1. cobalt iron aluminum silicide Co₈Fe₄AlSi₃ (Pm3̄m): PBEsol+DMFT calculated energy band gap 0.00 eV
2. cobalt aluminum silicide Co₂AlSi₂ (P3̄m1), biaxially strained by -3% in the (0001) plane, cell otherwise fixed: DFT (r2SCAN) mean nearest-neighbour (NN) spacing 2.245 angstrom, minimum distance from Al to its nearest neighbors 2.305 angstrom, distance from aluminum to the furthest atom in its first coordination sphere 2.305 angstrom
3. strontium palladium fluoride SrPdF₆ (R3̄m): PET-MAD-S 1.6 (machine-learned potential) VRH shear modulus G 24.19 GPa, Young's modulus (Voigt–Reuss–Hill average) 64.42 GPa, C11 80.69 GPa, C12 54.80 GPa, C13 41.01 GPa, C33 150.7 GPa
4. Zr6C3N (C2): hybrid DFT (HSE06) calculated energy band gap 0.00 eV
5. intermetallic RuNi₆Cu (P4/mmm): DFT (r2SCAN) K0 211 GPa
6. GaSCl (Amm2), +0.75% biaxial strain parallel to (001): PET-OMAD-S+D3(BJ) (machine-learned potential) (remark: doubtful: it relaxed to a cell whose proportions differ from the given one's by over 8%) E(ε) − E(0) 0.653 meV per atom, mean in-plane normal stress in the tension-positive convention 0.587 GPa
7. UAsTe (P4/nmm), +4.5% biaxial strain parallel to (001): HISS (remark: doubtful: the run may have ended in a false, metastable or unconverged electronic or spin state) atomic volume 26.9 A^3/atom [expt.: unstrained UAsTe (P4/nmm): volume = 25.36 Å³/atom (diffraction)]
8. lanthanum iridium oxide La₆IrO₁₂ (R3̄): SevenNet-l3i5 (machine-learned potential) formation energy from the elements -2.91 eV atom⁻¹
9. Sn₃Si₃C₈ (R3m): hybrid DFT (HSE06) DOS near EF (about ±0.4 eV) 0.021 states/eV per atom
10. Ir3Rh3Pt2Al8 (Fmm2), Fmm2 order with 71% unlike pairs: r2SCAN+SOC (remark: doubtful: it includes the strain energy of another functional's geometry) formation energy from the elements -1.04 eV atom⁻¹
11. ruthenium cobalt silicide Ru₂Co₃Si₁₀ (R3̄m), at 10 GPa: DFT (r2SCAN) DOS near EF (about ±0.4 eV) 0.304 states/eV per atom
12. indium gallium nitride InGaN₂ (Cmmm): DFT (r2SCAN) DOS near EF (about ±0.2 eV) 0.505 states/eV per atom
13. lead cadmium selenide Pb₃CdSe₄ (P4/mmm), P4/mmm atomic arrangement: DFT (r2SCAN) atomic volume 28.0 A^3/atom
14. hafnium vanadium carbide HfV₂C (Cmcm): DFT (r2SCAN) DOS near EF (about ±0.2 eV) 0.649 states/eV per atom
15. VAg₂Cl₅Br (I4mm): PET-OMat-S (machine-learned potential) (remark: without LO-TO splitting) highest optical phonon frequency at Γ 384 cm⁻¹
16. magnesium silver chloride MgAgCl₃ (P3̄1m): DFT-LDA (remark: doubtful: it includes the strain energy of another functional's geometry) structural energy difference relative to the R3̄ form -2.04 meV per atom
17. Li2CaAsP (I4mm): DFT (PBEsol) DOS near EF (about ±0.2 eV) 0.174 states/eV per atom
18. intermetallic UAu₂ (Cmcm): DFT (PBEsol) atomic volume 20.9 A^3/atom [expt.: UAu2 (P-3m1): volume = 20.30 Å³/atom (diffraction)]
19. iron aluminum tin carbide Fe₆AlSnC₂ (P4/mmm), P4/mmm ordering, 67% unlike pairs: DFT (r2SCAN) DOS near EF (about ±0.4 eV) 0.669 states/eV per atom, spin polarization near the Fermi level -46.81 %, highest spin magnetic moment among all atomic sites 2.030 μB, ΔE relative to the Fm3̄m configuration -5.278 meV per atom
20. intermetallic BaRh₃Zn₂ (P6/mmm), biaxially strained by -3.6% in the (0001) plane, cell otherwise fixed: vdW-DF-C09 (remark: doubtful: the average over energy may be far from the value at the Fermi level itself, and can even change the other way) DOS near EF (about ±0.2 eV) 1.064 states/eV per atom
21. ZrSnTiS₃Se₃ (R3): r2SCAN+D3(BJ) density ρ 4.663 g/cm^3, mean nearest-neighbour (NN) spacing 2.520 angstrom, lattice constant a 6.352 angstrom, unit cell dimension c 18.07 angstrom, average of the 6 shortest interatomic distances from the Sn site 2.636 angstrom
22. Sn4Zn2S3Se3 (C2/m), at 6 GPa: MACE-MPA-0 (machine-learned potential) atomic volume 21.4 A^3/atom
23. hafnium zirconium platinum antimonide HfZr₂Pt₄Sb₄ (I4̄2m): DFT (PBEsol) formation energy from the elements -0.89 eV atom⁻¹
24. intermetallic TiRhCu₂ (I4/mmm), under uniaxial strain of -1.5% in the [100] direction: BLYP calculated energy band gap 0.00 eV
25. POBr3 (Aem2): HSE06+D3 (remark: doubtful) hole eff. mass (directional harmonic avg.) 2.002 m_e
26. MnFe5CoGe (P2/m), P2/m order with 32% unlike pairs: hybrid DFT (HSE06) (remark: doubtful: it includes the strain energy of another functional's geometry) ΔE relative to the Pm configuration -51.52 meV per atom
27. Au9Zn2 (C2/m): MACE-MPA-0 (machine-learned potential) formation energy from the elements -0.09 eV atom⁻¹
28. barium lead hafnium oxide BaPbHf₂O₆ (Pmm2), sheared by +4.5% between the [001] and [010] axes: MACE-MPA-0 (machine-learned potential) E(ε) − E(0) 6.987 meV per atom, shear stress τ 3.356 GPa
29. NaCs₂NF₆ (Fm3̄m): SevenNet-0 (machine-learned potential) atomic volume 16.3 A^3/atom
30. NaSbO₂ (C2/c): MACE-MPA-0 (machine-learned potential) (remark: without LO-TO splitting) highest optical phonon frequency at Γ 560 cm⁻¹
31. GeSi₇ (R3̄m): vdW-DF3-opt2 atomic volume 22.2 A^3/atom
32. Rb2NaCoH6 (P-3m1), +1.2% shear strain between [0001] and [1-100]: hybrid DFT (HSE06) calculated direct gap Eg,dir 4.180 eV, 50th-percentile optical transition energy 8.263 eV, E(ε) − E(0) 0.038 meV per atom, shear stress τ 0.056 GPa